Computed values

PBE run on ZrSnSe4 (P-4m2) finished: volume = 25.8 Å³/atom
LDA run on Ga₃AsSb₂ (I-4m2), ε_biax = -1.5% in the (001) plane finished: volume = 25.5 Å³/atom
r2SCAN run on PbSnTe₂ (Pmma), ε_biax = -0.5% in the (001) plane finished: volume = 34.1 Å³/atom
MACE-MPA-0+D3(BJ) (machine-learned potential) run on cubic perovskite YAlO₃ (Pm-3m), under an applied pressure of 15 GPa finished: volume = 9.4 Å³/atom [measured: YAlO3 (P63/mmc) at ambient pressure: volume = 12.34 Å³/atom (diffraction)]
PET-MAD-S 1.6 (machine-learned potential) run on chalcopyrite CuGaS₂ (I-42d) finished: volume = 18.6 Å³/atom [measured: volume = 18.72 Å³/atom (diffraction)]
MACE-MPA-0 (machine-learned potential) run on CrCTe (Pmn2₁), ε_biax = +1% in the (010) plane finished: volume = 15.3 Å³/atom
PBE run on Sc₂GaAlO₆ (Cm), under an applied pressure of 5 GPa finished: volume = 10.9 Å³/atom
PET-OMat-S (machine-learned potential) run on InAlN₂ (P3m1) finished: volume = 13.3 Å³/atom
MACE-MPA-0 (machine-learned potential) run on Co₅Ni₃SiGe₃ (P3m1) finished: volume = 11.5 Å³/atom
PBEsol run on Ti3VSi4 (Pmmm), -1.2% uniaxial strain along [100] finished: volume = 13.7 Å³/atom
MACE-MPA-0 (machine-learned potential) run on La₂TiAl₃O₉ (Cmmm), under an applied pressure of 3 GPa finished: volume = 10.5 Å³/atom
rVV10 run on Sn₄SSe₃ (Pm) finished: volume = 28.1 Å³/atom